BaMgN2Rh2 in P4/mmm, tetragonal, keeping the CaMgRh2N2 lattice
functional: DFT-r2SCAN
remark: without LO-TO splitting
top optical phonon: 801 cm⁻¹

InRhZr4 in P4/mmm, tetragonal
functional: DFT-r2SCAN
lowest optical phonon at the zone centre (negative if imaginary): 72.26 cm⁻¹

CdHgTe4Zn2 in Cm, monoclinic, +2% [100] uniaxial strain
functional: DFT-PBEsol
volume: 31.2 Å³ per atom

CaO2Sb2Sc2Sr in Pmm2, orthorhombic
functional: WC
energy of formation: -2.15 eV per atom

Au3Zn in Pm-3m, cubic
functional: DFT (LDA)
volume: 15.9 Å³ per atom
experimental value: Au3Zn (Cmce): volume = 16.26 Å³/atom (diffraction)

NaInSnF6 in P312, -0.5% biaxial strain in the (0001) plane
functional: SevenNet-0 (machine-learned potential)
remark: without LO-TO splitting
top optical phonon: 511 cm⁻¹

Ca2Zn2AsS2Cl in Imm2
functional: r2SCAN+D3(BJ)-ATM
mean electron mass: 0.25 electron masses

potassium lanthanum sulfide in R-3m, rhombohedral
functional: DFT-r2SCAN
theoretical band gap: 3.02 eV
experimental value: KLaS2 (R-3m): band gap = 3.82 eV (doped, band edge in photoluminescence excitation)

AlCuRh2 in P4/mmm, tetragonal
functional: MACE-MPA-0 (machine-learned potential)
bulk modulus: 189 GPa

Ba3Ge2SrTe8 in Pm, monoclinic
functional: DFT-HSE06
theoretical smallest direct gap: 1.337 eV

AlBN2 in R3m, rhombohedral, +1% biaxial strain parallel to (0001)
functional: DD-PBE0
theoretical band gap: 4.83 eV

Ca3I2MgPSb in Pm, monoclinic
functional: DFT-r2SCAN
mean electron mass: 0.44 electron masses

AgAu5 in P2/m, monoclinic
functional: BEEF-vdW
volume: 18.6 Å³ per atom

Au2LuMgZn2 in P-3m1, trigonal
functional: vdW-DF-C09
density of states within about 0.2 eV of the Fermi level: 0.409 states/eV per atom

K3ORb3Te2 in Fmm2, orthorhombic
functional: DFT-HSE06
energy of formation: -1.06 eV per atom

AsBr6Li2Rb in R-3, rhombohedral
functional: DFT-HSE06
theoretical band gap: 3.93 eV

PtRu in R-3m, rhombohedral
functional: DFT (LDA)
density of states within about 0.2 eV of the Fermi level: 1.334 states/eV per atom
mean Fermi velocity: 4.541 10⁵ m/s

FH2K3 in Immm, orthorhombic
functional: SG4
remark: without LO-TO splitting
top optical phonon: 677 cm⁻¹

CGaHfNb in P-3m1, trigonal
functional: DFT-r2SCAN
volume: 15.3 Å³ per atom

lead(IV) sulfide in R-3m, rhombohedral
functional: rVV10
density: 6.158 g/cm³
mean distance to the nearest neighbour: 2.797 Å
lattice constant a: 4.023 Å
lattice constant c: 46.99 Å
mean distance from the Pb site to its 6 nearest neighbours: 2.801 Å

OPTiY in P4/nmm, tetragonal, keeping the YRuPO lattice
functional: DFT-HSE06
density of states within about 0.2 eV of the Fermi level: 0.302 states/eV per atom

F6GaInMn in P312, trigonal
functional: DFT-PBEsol
volume: 16.3 Å³ per atom

NiAu7 in Fm-3m
functional: SevenNet-l3i5 (machine-learned potential)
energy of formation: 0.04 eV per atom

Au5Rh3Ti4 in C2/m, monoclinic
functional: DFT-HSE06
energy of formation: -0.45 eV per atom